Simulation summary

crystal & symmetry & theory & result & measured \\
\hline
orthorhombic CsDyZnTe3 & Cmcm, no. 63 & HSE06+D3 & volume 33.5 Å³/atom & volume = 35.46 Å³/atom (153 K, diffraction) \\
smithsonite (ZnCO3) & R-3c & PBE & theoretical band gap 3.60 eV & - \\